Calculations on the (11-20) surface of InGaSe3 (R3c) (13.6 Å film) with GGA-PBE yield a γ_surf of -0.19 J m⁻².
With GGA-PBE, we obtain for the (11-20) surface of rhombohedral BiAlO3 (R3c) (5.4 Å film) an E_vac − E_VBM of 5.09 eV.
Calculations on a neutral Sb vacancy in Al3PAsSb (P3m1) (24-atom cell, from the pure elements) with PBEsol+D3 (remark: doubtful: it includes the strain energy of another functional's geometry) yield a defect formation energy of 2.98 eV.
Calculations on the (11-20) surface plane of MgCdS2 (P3m1) (12.2 Å slab) with SevenNet-l3i5 (machine-learned potential) yield a γ_surf of 0.42 J m⁻².
Calculations on the (110) surface of rock-salt NbC (Fm-3m) (11.0 Å film) with GGA-PBE yield a DOS near E_F (about ±0.2 eV) of 0.393 states/eV per atom.
With HSE06@PBE, we obtain for the (001) surface plane of orthorhombic tantalum(V) nitride (10.2 Å slab) an E_vac − E_VBM of 5.38 eV. Experiment gives Ta3N5 (orthorhombic, Cmcm) an ionisation energy of 6.2 eV (nanostructure, UPS).
With GGA-PBE, we obtain for LaYS3 (P3m1) a calculated energy gap of 2.13 eV. Measurements on LaYS3 (P21/m) find a band gap of 2.0 eV (at an unstated temperature).
Calculations on Va_Pt^× in PtNiGeSi (P2_1/m) (32-atom cell, μ_i = μ_i(pure element)) with r²SCAN+rVV10 (remark: doubtful: it includes the strain energy of another functional's geometry) yield a defect formation energy of 2.48 eV.
Calculations on Va_Pb^× in laurionite-type HPbOBr (32-atom host supercell) with TPSS yield a calculated largest E_g near the Fermi energy of 2.945 eV and a calculated energy of the lowest unoccupied state relative to the highest occupied state of 0.485 eV.
Calculations on Va_N^× (next to 3 Si) in Ge3Si3N8 (P-6) (28-atom cell, μ_i = μ_i(pure element)) with GGA-PBE yield a defect formation energy of 5.39 eV.
With MEAM (force field), we obtain for Mn2Fe4CoNi (P4mm) (remark: doubtful: it relaxed to a cell whose proportions differ from the given one's by over 8%) a formation energy referenced to the P4mm phases of MnFe2Co and MnFe2Ni of 1.338 meV per atom.
With GGA-PBE, we obtain for Va_Si^× in C54 titanium disilicide (Ti-rich limit, 36-atom supercell) (remark: doubtful: it includes the strain energy of another functional's geometry) a defect formation energy of 1.61 eV.